Task: estimate the r2SCAN result for Si substituting for Al (site 1 of 2) in RhNiAl2 [P4/mmm] (1 in 12).
Answer: unit-cell edge length a 4.034 angstrom, length of lattice vector c 9.253 angstrom, mean dopant–neighbour distance over the 14 closest atoms 2.682 angstrom and per-atom volume change ΔV/V0 -0.561 %

Q: What does r2SCAN give for iridium incorporated on the platinum sublattice (Ir_Pt) (6-fold site) in hexagonal SrPt4B [P6/mmm] (1 of 24 replaced)?
A: The unit-cell edge length a is 5.545 angstrom, the length of lattice vector c is 7.536 angstrom, the mean dopant–neighbour distance over the 6 closest atoms is 2.812 angstrom and the per-atom volume change ΔV/V0 is 0.041 %.

Q: What does HSE06 give for copper incorporated on the silver sublattice (Cu_Ag) in monoclinic K2AuAgO4 [Pm] (1 of 4 replaced)?
A: The unit-cell edge length a is 5.866 angstrom, the cell parameter along the b axis is 4.393 angstrom, the length of lattice vector c is 12.00 angstrom, the mean dopant–neighbour distance over the 4 closest atoms is 1.826 angstrom and the per-atom volume change ΔV/V0 is -0.901 %.

Task: estimate the r2SCAN result for lead incorporated on the silicon sublattice (Pb_Si) (site 1 of 3) in tetragonal Ba2MgZn3Si4 [P-4m2] (25% Pb-doped).
Answer: unit-cell edge length a 4.571 angstrom, length of lattice vector c 11.01 angstrom, mean dopant–neighbour distance over the 4 closest atoms 2.781 angstrom and per-atom volume change ΔV/V0 7.626 %

Task: estimate the r2SCAN result for ruthenium incorporated on the iridium sublattice (Ru_Ir) in rhombohedral CaIr2RhAl4 [R-3m] (12.5% Ru-doped).
Answer: unit-cell edge length a 4.200 angstrom, length of lattice vector c 26.28 angstrom, mean dopant–neighbour distance over the 10 closest atoms 2.692 angstrom and per-atom volume change ΔV/V0 0.065 %

Q: What does r2SCAN give for Ir substituting for Rh in Li3RhH4 [Cmcm] (1 in 8)?
A: The unit-cell edge length a is 3.758 angstrom, the cell parameter along the b axis is 8.890 angstrom, the length of lattice vector c is 8.775 angstrom, the mean dopant–neighbour distance over the 4 closest atoms is 1.668 angstrom and the per-atom volume change ΔV/V0 is 0.089 %.

Task: estimate the r2SCAN result for Ag substituting for Mg in MgLaSn [P63/mmc] (1 in 12).
Answer: unit-cell edge length a 4.964 angstrom, length of lattice vector c 7.819 angstrom, mean dopant–neighbour distance over the 3 closest atoms 2.862 angstrom and per-atom volume change ΔV/V0 -0.226 %

Task: estimate the r2SCAN result for gallium incorporated on the cobalt sublattice (Ga_Co) in rhombohedral Co2CuAl2 [R-3m] (1 of 14 replaced).
Answer: unit-cell edge length a 2.676 angstrom, length of lattice vector c 30.82 angstrom, mean dopant–neighbour distance over the 12 closest atoms 2.645 angstrom and per-atom volume change ΔV/V0 0.990 %

Task: estimate the PBEsol result for cubic perovskite BaNbO3 [Pm-3m].
Answer: unit-cell edge length a 4.073 angstrom
In the lab, it shows a = 4.039 Å (diffraction).

Task: estimate the r2SCAN result for tetragonal Ca2CoNi3P4 [P-4m2].
Answer: unit-cell edge length a 3.933 angstrom and length of lattice vector c 9.254 angstrom

Q: What does r2SCAN give for Au substituting for Hg (site 5 of 5) in Hg5SeTe4 [Cm] (1 in 15)?
A: The unit-cell edge length a is 7.934 angstrom, the cell parameter along the b axis is 4.581 angstrom, the length of lattice vector c is 18.83 angstrom, the mean dopant–neighbour distance over the 4 closest atoms is 2.709 angstrom and the per-atom volume change ΔV/V0 is -1.366 %.

Task: estimate the r2SCAN result for orthorhombic NiCo3B2 [Fmm2].
Answer: unit-cell edge length a 4.217 angstrom, cell parameter along the b axis 6.970 angstrom, length of lattice vector c 7.037 angstrom, density ρ 8.258 g/cm^3, mean nearest-neighbour distance 2.115 angstrom and mean interatomic distance between nickel and its 15 nearest neighbouring atoms 2.454 angstrom